First-principles data

Compound  Symmetry  System  Method  Remark  Result  expt.
interstitial H in amorphous In-Ga-Zn-O with an In:Ga:Zn atomic ratio of 2:1:2  -  number of atoms: 161, sample index: 3  r²SCAN  a learned potential made the glass; not checked against measurements; the RPA puts such levels lower in energy; the trap may ionise in a larger cell  +1/-1 transition level depth below the conduction band edge, from the global-minimum site of each charge state -0.98 eV  -
gas-phase dissociation CH2=CF⁻ → CF + CH2⁻  -  parent molecule: 1-fluorovinyl radical  ωB97M-V//ωB97X-D3(BJ)  not checked against measurements  fragmentation energy at 0 K 6.25 eV  -
V_O defect in amorphous In-Ga-Zn oxide, In/Ga/Zn = 1/3/2  -  EF at the CBM, referenced to ½O₂  HSE06 (relaxed in HSE06)  a learned potential made the glass; not checked against measurements  standard deviation over samples of the formation energy at the most stable site, charge +2 0.26 eV; standard deviation over samples of the formation energy at the most stable site, charge 0 0.23 eV  -
a-InGaZnO₄ (cooling rate 270 K/ps)  -  Zn atom (bonded to 4 O at 1.89 to 2.03 Å), defect-free quenched configuration #6  LAK on r2SCAN geometries  such values missed their lab check; a learned potential made the glass  nuclear quadrupole coupling constant C_Q of ⁶⁷Zn -19.9 MHz  -
C-type Sc₂O₃  -  B replacing Sc (B(Sc)), at the 24d position, 6 × O at ⟨d⟩ = 2.12 Å  r2SCAN with HSE06 band edges  the carriers may be the host's own; a charge may not be stable; the host's gap may be too narrow; the carriers probably lie mostly on the host's atoms  (+3/+4) defect level above the top of the valence band 0.53 eV; (+3/+4) defect level below the bottom of the conduction band 5.16 eV  -
gaseous InH2(NiPr2)  -  name: (diisopropylamido)dihydridoindium  ωB97X-D3(BJ)  -  q_Hirshfeld(In) 0.47 e; partial charge (Hirshfeld) per terminal H on the central In -0.14 e; Hirshfeld charge on the diisopropylamido ligand -0.18 e  -
tetragonal (P42/nmc) HfO2 with Al on 6.25% of the cation sites and compensating vacancies on 1.56% of the O sites  -  clamped to the polar phase's (001) plane at -3% biaxial strain, in its own lowest orientation, one quasi-random Hf30Al2O63 cell  DFT-LDA  not checked against measurements; the tetragonal cell is distorted, and is tetragonal only on average  ε∞ (mean) 5.05  -
hydroxylated (101) face of α-cristobalite SiO₂ with 4.9 OH nm⁻² present as single silanols  -  band of the O-H stretch of hydrogen-bonded OH bonded to Si (one mode per cell) at the reacting site after the step Hf-O-H* + HfCl4 → Hf-O-HfCl3* + HCl (earlier: HfCl4 binds at O-H and loses Cl as HCl, then H2O replaces the grafted group's Cl with OH, releasing HCl (three times)), 1.6 nm² per periodic cell  GGA-PBEsol  the product may have lower forms  average length of the stretching bonds 0.992 Å  -
third transition state in the aqueous cleavage of the Si-Si bond of Si(SiH3)F2-SiH3 (a cluster model of silicon) by F⁻  -  3 further explicit waters, etchant at 1 mol/L, associative path; at this point: Si-O forms and H transfer  ωB97M-V/SMD//B3LYP-D4  -  q_IAO(central Si) 1.64 e; leaving-silicon IAO charge -0.26 e; Wiberg index for the partially formed Si-O bond 0.23  -
bare Ru(0001) surface  -  reaction RuCpEt(CO)2 → Ru(C5H5)Et(CO)* + CO* (RuCpEt(CO)2 = dicarbonyl(cyclopentadienyl)(ethyl)ruthenium) at a full inhibitor layer of aniline (bound by aniline → C6H6N* + ½ H2; 1.9 per nm²), in-plane cell area 1.57 nm²  rev-vdW-DF2//r2SCAN+rVV10  not checked against measurements; the inhibitors move aside, over an unknown barrier  saddle-point energy relative to the isolated reactants -1.44 eV; activation barrier relative to the adsorbed state 0.05 eV; TS energy on the inhibited surface relative to that on the uninhibited surface, each at its best site 1.21 eV; energy of the adsorbed products relative to the separated reactants -1.70 eV  -
amorphous 2:2:1 indium-gallium-zinc oxide  -  In atom (bonded to 6 O; 2.90 Å from the defect) at interstitial H (charge +1; as a hydroxyl; nearest metals Ga at 2.5 Å, In at 2.7 Å, Ga at 2.8 Å, Zn at 2.8 Å and In at 2.9 Å)  r²SCAN  such values missed their lab check, which had only other elements; a learned potential made the glass  C_Q(¹¹⁵In) 93 MHz; quadrupolar asymmetry 0.56  -
the gas-phase addition WOCl4 + H2O → W(OH)2Cl4  -  -  CCSD(T)//ωB97X-D3(BJ)  not checked against measurements; its basis overbinds saddles with such heavy atoms, so the barrier is probably too low  singlet TS enthalpy relative to isolated reactants (T = 298 K) 96.6 kJ mol⁻¹  -
fifth intermediate in the aqueous cleavage of the Si-N bond of Si(NH2)2(OH)-NHSiH3 (a cluster model of silicon nitride) by HF  -  3 further explicit waters, etchant at 1 mol/L, associative path; at this point: adduct  B3LYP-D4/C-PCM  -  Si–N(leaving group) distance 1.986 Å; length of the new Si-F bond 1.717 Å; angle of the new bond relative to the bond to the leaving group 85 degrees  -
ullmannite-type PdSbS  P213  -  r²SCAN  -  unit-cell parameter a 6.243 Å  a = 6.185 Å
gas-phase reaction Hf(N(CH3)2)4 + cyclo[NHSiH2NHSiH2] → Hf(NHSiH2NHSiH2N(CH3)2)(N(CH3)2)3  -  second reactant: a molecular model of a silazane ring of two Si; surface modeled: silicon nitride  ωB97X-D3(BJ)  the new group bends back onto the metal, which a surface may not allow; the bond is only partly broken in the product  separation in the product of the hafnium and nitrogen atoms whose bond was cleaved 2.54 Å; Mayer bond order of the broken Hf-N bond in the product 0.23; distance between the newly bonded Hf and N atoms in the product 2.12 Å; Mayer bond order of the new Hf-N bond in the product 0.95; distance between the newly bonded Si and N atoms in the product 1.78 Å; Mayer bond order of the new Si-N bond in the product 0.90  -
MoO(NH₃)* dissociation to MoO* + NH₃* on β-Mo₂N(001) (Mo/N termination)  -  -  harmonic transition-state theory on optB88-vdW//rev-vdW-DF2  the same calculation in rev-vdW-DF2 missed its lab check on barriers; the program warned about an electronic state  300 °C reverse rate constant per site at unit coverages, log10(k/s⁻¹) 5.0  -
gas-phase reaction MoF2Cl3 → MoF2Cl2 + Cl  -  -  CCSD(T)//PBE0-D3(BJ)  -  bond strength as the dissociation enthalpy at T = 298 K 216.0 kJ mol⁻¹  -
a-Si₃N₄ with 4.3 NH₂/nm² and 4.3 NH/nm²  -  reaction N-H* + Ru(EtCp)2 → N-Ru(EtCp)* + EtCpH (Ru(EtCp)2 = bis(ethylcyclopentadienyl)ruthenium) at a full inhibitor layer of 2,2,6,6-tetramethyl-3,5-heptanedione (enol) (bound by Hthd + NH2* → C11H19O2* + NH3; 1.7 per nm²), less one molecule per cell,, in-plane cell area 1.16 nm²  HSE06-D3(BJ)//r2SCAN+rVV10  not checked against measurements; crowded by its periodic images; its edge-sharing tetrahedra may be unusually reactive; one patch of a glass that a learned potential made; the reference layer relaxed to a lower form; the slab has a lower form  activation barrier relative to the adsorbed state 2.72 eV  -
GeH₄ on a Si(100)-(2×1) slab whose dimer atoms each carry one H  -  non-dissociative adsorption, θ = 0.85 nm⁻²  rev-vdW-DF2//r2SCAN+rVV10  not checked against measurements  electronic adsorption energy ΔE_ads, exothermic negative -0.19 eV  -
isolated system of one neutral bromine atom and one neutral tellurium atom  -  lowest-energy state found, with respect to the isolated atoms  scalar-relativistic r2SCAN  not checked against measurements  interatomic potential energy U(r) at r = 0.3 Å 10716.0 eV; interatomic potential energy U(r) at r = 0.35 Å 7305.7 eV; interatomic potential energy U(r) at r = 0.4 Å 5111.6 eV; interatomic potential energy U(r) at r = 0.45 Å 3605.4 eV; interatomic potential energy U(r) at r = 0.5 Å 2628.2 eV; interatomic potential energy U(r) at r = 0.6 Å 1505.7 eV  -
gas-phase oxidative addition of H₂O to PtCl₂(CO) to form PtH(OH)Cl₂(CO)  -  -  ωB97X-D3(BJ)  -  Hirshfeld stockholder charge of the first reactant's platinum atom 0.41 e; O–H interatomic distance for the bond undergoing reaction in the second reactant 0.96 Å; Mayer bond order (MBO) of the reactive O–H bond in the second reactant 1.00; q(O) (Hirshfeld, second reactant) -0.33 e  -
amorphous Al₂O₃ with 7.2×10¹⁴ OH/cm²  -  reaction C5H15N2OSi* + H* → C5H16N2OSi at a full inhibitor layer of tris(dimethylamino)(methyl)silane (bound by SiMe(NMe2)3 + H* → SiC5H15N2* + C2H7N; 1.8 per nm²), in-plane cell area 1.11 nm²  transition-state theory on ωB97M-V//r2SCAN+rVV10  r2SCAN+rVV10 missed its lab check on layers' densities and losses; one patch of a glass that a learned potential made; the slab has a lower form  kB T² d ln k_fwd/dT at 250 °C 0.78 eV; log10 of the forward reaction rate constant in s⁻¹, T = 250 °C 6.5; lg(k_rev/s⁻¹), T = 250 °C 11.9; Arrhenius desorption energy E_des of the gaseous product, T = 250 °C 1.21 eV; lg(k_des/s⁻¹) for gaseous product desorption, T = 250 °C 7.1  -
otherwise hydrogen-terminated 4H-SiC(0001) surface with steps one bilayer high  -  reaction H2O(g) → OH* + H* (dissociative adsorption; OH goes to the Si atom and H to the C atom) at an atom of a step's edge and a top atom bonded to it (bare C and bare Si), in-plane supercell area 2.62 nm²  r2SCAN+rVV10  -  r(O-Si), bond formed, in the product geometry 1.65 Å; r(H-C), bond formed, in the product geometry 1.10 Å  -
oxygen vacancy near the a-HfO₂/a-InGaZnO₄ interface  -  1.0 Å deep in a-InGaZnO₄, measured from interface 1  TASK  one site in one model; one charge is only metastable; the glass itself may hold the carrier; includes a wider rearrangement of the stack; a lower structure may be missing; the same calculation in HSE06 missed its lab check  (+2/0) charge transition level above the a-InGaZnO₄ VBM 2.73 eV  -
bare TiN(100)  -  reaction [C2H2N3]* + Ru(tmm)(CO)3 → [C2H2N3]Ru(tmm)(CO)2* + CO (Ru(tmm)(CO)3 = tricarbonyl(trimethylenemethane)ruthenium) at a full inhibitor layer of 1,2,4-triazole (bound by triazole → C2H2N3* + ½ H2; 5.6 per nm²), 1.78 nm² cell  r2SCAN+rVV10  its electronic state is in doubt  transition-state Ru–N distance (reacting atoms) 2.20 Å; transition-state Ru–C distance (reacting atoms) 2.57 Å  -
Ti₃AlC(001)/a-HfO₂/Ti₃AlC(001) stack with an interstitial N  -  in the outermost electrode plane at interface 1, 7.2×10¹³ cm⁻²  LAK  one site in one model; only its sign was checked against measurements  Δφbn (positive if EWF rises) 0.03 eV  -
amorphous Ga₂O₃ (a-Ga₂O₃)  -  O atom (bonded to 3 Ga; 2.58 Å from the defect) at interstitial H (charge -1; as H on metal; nearest metals Ga at 1.7 Å, Ga at 1.8 Å, Ga at 2.6 Å, Ga at 3.2 Å and Ga at 3.4 Å)  LAK on r2SCAN geometries  such values missed their lab check; a learned potential made the glass; usually not the lowest form at this charge  oxygen-17 quadrupolar coupling C_Q 5.26 MHz  -
Ni_Mo defect at a depth of 0.1 Å in Mo/Si-terminated tetragonal MoSi₂(110)  -  -  RPBE on rescaled rev-vdW-DF2 geometries  the same calculation in rev-vdW-DF2 missed its lab check on pure metals  substitution energy relative to bulk Mo and ferromagnetic bulk Ni -0.53 eV; energy of the impurity at this site relative to the same kind of site 4.6 Å deep (negative means more stable here) -2.61 eV  -
the aqueous oxidation of the Ge-Si bond of GeH(GeH3)2-SiH3 (a cluster model of SiGe) by H2O2  -  3 further explicit waters, etchant at 1 mol/L, multistep oxidation  r2SCAN-D4/SMD//B3LYP-D4  this method missed its lab check; ωB97M-V's barriers for Ge and SiGe are far above those from measured etch rates  activation free energy at 25 °C (largest rise from the reactants or any earlier minimum) 86.7 kJ mol⁻¹; common logarithm of the transition-state theory (TST) rate per bond per second in 1 molar etchant at 25 °C -2.4  -
CH₃C(CH₂)NCCH₃ on Al-terminated θ-CuAl₂(001)  -  -  optB88-vdW//rev-vdW-DF2  the same calculation in rev-vdW-DF2 missed its lab check  formation energy taking CH₄(g), NH₃(g) and H₂(g) as reference states 3.77 eV  -
wurtzite GaN  P6₃mc, no. 186  Mn–vacancy complex (Mn(Ga)–v(Ga)), net spin moment: 4 μB for charge +1, 5 μB for charge 0  DD-r2SCAN  the spin is unsure; such values missed their lab check  classical (Franck-Condon) emission energy for radiative electron capture at charge +1 1.79 eV; vertical electron photoionization energy of the defect in charge state 0 3.23 eV; vertical PL energy, valence band hole captured by the defect at q = 0 0.46 eV; vertical optical ionization energy, hole to the valence band, initial charge state +1 1.90 eV  -
an intermediate of the gas-phase reaction Hf(N(CH3)2)3Cp + HOSiH2OSiH2OH → Hf(OSiH2OSiH2OH)(N(CH3)2)3 + CpH  -  singlet, whose only reacting bonds are the old H-O and the new Hf-O and the new H-C, off the path; path: proton relay through the neighboring OH; second reactant: a molecular model of a pair of neighbouring silanols; surface modeled: silica  r2SCAN-D4//ωB97X-D3(BJ)  not checked against measurements  H(298 K) − ΣH(free reactants, 298 K) -78.2 kJ mol⁻¹  -